DFT results

HSE06 gives ordered K1.25Na0.75O (space group #44) a mass per unit volume of 2.076 g cm⁻³, a ⟨d_NN⟩ of 2.404 angstrom, a lattice parameter along the a axis of 7.912 angstrom, a lattice constant b of 8.768 angstrom, a c-axis lattice parameter of 7.573 angstrom and a K–neighbour distance averaged over the 3 closest atoms of 2.636 angstrom.
r²SCAN0 gives AlGa3NP3 (space group #156) a theoretical maximum bandgap in the neighbourhood of the Fermi energy of 1.170 eV and a theoretical electronic gap between occupied and empty levels of 1.170 eV.
r²SCAN predicts that an Al substitutional on Cu (Al_Cu) (site 2 of 2) in enargite-type Cu3SbS4 (on 1 of 12 sublattice sites) has a lattice parameter along the a axis of 7.559 angstrom, a lattice constant b of 6.559 angstrom, a c-axis lattice parameter of 6.338 angstrom, an average of the 4 shortest interatomic distances from the doping site of 2.273 angstrom and a volume change per atom of 1.485 %.
r²SCAN gives neutral Se on the Au site (Se_Au) (6-fold site) in AuScOSe (space group #4) (32 atoms/cell) (remark: doubtful: the cell, or its vacuum, may be too small for this result) a theoretical electronic gap between occupied and empty levels of 0.000 eV.
LDA predicts that the (100) surface of Mn3Ga2Al2 (space group C2/m) (12.1 Å film) has a WF of 4.62 eV.
GGA-PBEsol predicts that the (1 0 0) face of CuRh3Mg4 (space group #139) (thickness t = 10.9 Å) has a D(E) averaged from about 0.2 eV below to about 0.2 eV above E_F of 0.391 states/eV per atom.
r²SCAN predicts that BiSn2Ga2 (space group #139) has a lattice parameter along the a axis of 3.922 angstrom, a c-axis lattice parameter of 16.33 angstrom, a mass per unit volume of 7.748 g cm⁻³, a ⟨d_NN⟩ of 2.958 angstrom and a shortest nearest-neighbor distance of 2.773 angstrom.
optB88-vdW predicts that Y2LuSc3Pd6 (space group Immm) (remark: doubtful: it includes the strain energy of another functional's geometry) has an E_f of -0.91 eV per atom.
GGA-PBEsol predicts that β-magnesium molybdate has an E_f of -2.34 eV per atom. As measured, MgMoO4 (C2/m) has a formation enthalpy of -1400 kJ/mol, or -2.419 eV/atom (298 K, Kubaschewski's thermochemical tables).
PET-OMat-S (machine-learned potential) predicts that a vanadium substitutional on Mo (next to 12 Fe and 4 Mo) in Fe8Mo3Sc (space group #156) (on 1 of 9 sublattice sites) has an energy of substitution of -0.13 eV.
HISS+SOC predicts that a (11-20) film of CdBaOS (film thickness ~8 Å, plane indexed on the ordered lattice, Pb replacing the outermost Ba atoms) has an EA of 2.73 eV.
GGA-PBEsol gives Sb substituting for Ge (9-fold site) in WCoGe (space group P31m) (1 in 9) a D(E) averaged from about 0.4 eV below to about 0.4 eV above E_F of 1.031 states/eV per atom, a spin polarization ratio near the Fermi energy of -8.86 %, a total spin moment m_s of the cell of 5.579 μB and a maximum local spin moment of 0.511 μB.
HSE12s+SOC gives TlOsO3 (space group #148) a theoretical VBM–CBM gap of 0.17 eV.
optB88-vdW gives La7Pt28Al19Sn2 (space group P-1) (middle pair) (remark: doubtful: it includes the strain energy of another functional's geometry) a pair binding energy (negative = bound) of -0.080 eV.
LDA predicts that the (110) surface of InSn (space group I41/amd) (8.6 Å film) (remark: doubtful) has a D(E) averaged from about 0.2 eV below to about 0.2 eV above E_F of 0.507 states/eV per atom.
r²SCAN predicts that a neutral N self-interstitial (N_i) in hexacyanocobaltic acid (CoC6N6H3) (space group #162) (32 atoms/cell) (remark: doubtful) has a maximum local spin moment of 2.724 μB.
LDA predicts that ordered Cd0.25Hg0.75S0.25Te0.75 (space group #38) has an E_f of -0.22 eV per atom.
GGA-PBEsol predicts that a Li substitutional on As (Li_As) in rhombohedral arsenic telluride (on 1 of 14 sublattice sites) has a theoretical maximum bandgap in the neighbourhood of the Fermi energy of 0.415 eV and a theoretical electronic gap between occupied and empty levels of 0.000 eV. As measured, undoped As2Te3 (monoclinic, C2/m) has a band gap of 1.0 eV (0 K).
HSE06+D3(BJ) predicts that a P substitutional on Se (P_Se) (site 1 of 2) in Pt2TiS2Se4 (space group #164) (on 1 of 16 sublattice sites) (remark: doubtful: it includes the strain energy of another functional's geometry) has an energy of substitution of 0.88 eV.
LDA predicts that a P substitutional on S (P_S) (site 1 of 4) in ordered Hf0.6Zr0.4S1.6Te0.4 (space group #164) (on 1 of 32 sublattice sites) (remark: doubtful: it includes the strain energy of another functional's geometry) has an energy of substitution of 1.98 eV.
optB86b-vdW predicts that the (1 0 0) face of Pt2IrB2 (space group #12) (thickness t = 12.1 Å) has a D(E) averaged from about 0.2 eV below to about 0.2 eV above E_F of 0.442 states/eV per atom.
HSE06 gives the (0 1 0) face of GaFe5 (space group #12) (thickness t = 8.0 Å) a net spin moment of 2.39 Bohr magnetons per atom.
GGA-PBEsol gives the (1 1 0) face of AlWTi2 (space group #225) (thickness t = 4.5 Å) a WF of 4.23 eV.
GGA-PBEsol predicts that the (1 1 0) face of Zn5Ag4Hf (space group #123) (thickness t = 8.7 Å) has a surface energy σ of 1.26 J m-2.
BEEF-vdW gives the (1 1 0) face of CuAg2 (space group #69) (thickness t = 7.6 Å) a D(E) averaged from about 0.2 eV below to about 0.2 eV above E_F of 0.293 states/eV per atom.
GGA-PBEsol gives W substituting for Ta (site 1 of 2) in 6R-TaSe2 (space group R3m) (1 in 8) a D(E) averaged from about 0.4 eV below to about 0.4 eV above E_F of 0.588 states/eV per atom.
r²SCAN gives the (100) surface of GeSiC (space group I-4m2) (6.6 Å film) a ⟨d_NN⟩ of 1.960 angstrom, a vertical distance between the film's topmost and bottommost nuclei of 5.725 angstrom and a shortest nearest-neighbor distance of 1.822 angstrom.
HSE06 gives the (0 1 0) face of ZnHg4CdS6 (space group #8) (thickness t = 18.4 Å) an IP of 6.33 eV.
GGA-PBEsol predicts that the (1 0 0) face of RuSr2LiO6 (space group #87) (thickness t = 10.9 Å) has a WF of 5.82 eV.
MS-B86bl gives a Cu substitutional on Ir (Cu_Ir) in PtIr (space group #129) (on 1 of 16 sublattice sites) (remark: doubtful: the average over energy may be far from the value at the Fermi level itself, and can even change the other way) a D(E) averaged from about 0.4 eV below to about 0.4 eV above E_F of 1.093 states/eV per atom.
SCAN+rVV10 gives an Ir substitutional on Co (Ir_Co) in Pt2CoCr (space group #123) (on 1 of 8 sublattice sites) (remark: doubtful: it includes the strain energy of another functional's geometry) an energy of substitution of -0.81 eV.
r²SCAN+SOC predicts that a neutral Ge vacancy defect (Vac_Ge) (site 2 of 3) in ScGe3 (space group #63) (32 atoms/cell) has a D(E) averaged from about 0.4 eV below to about 0.4 eV above E_F of 0.365 states/eV per atom.